DFT (PBEsol) predicts that tetragonal InB2P3 [I-4m2] (remark: without LO-TO splitting) has a highest-frequency Γ mode without LO–TO splitting of 689 1/cm.
DFT (PBEsol) predicts that MoSi2-type Hf2Cu [I4/mmm] (remark: without LO-TO splitting) has a highest-frequency Γ mode without LO–TO splitting of 162 1/cm.
DFT (PBEsol) gives rock-salt NaBr [Fm-3m] (remark: without LO-TO splitting) a highest-frequency Γ mode without LO–TO splitting of 136 1/cm. In the lab, NaBr (Fm-3m) shows a highest zone-centre phonon of 135 cm⁻¹ (film, far-infrared transmission).
r2SCAN meta-GGA predicts that tetragonal HfSiC2 [P-4m2] (remark: without LO-TO splitting) has a highest-frequency Γ mode without LO–TO splitting of 772 1/cm.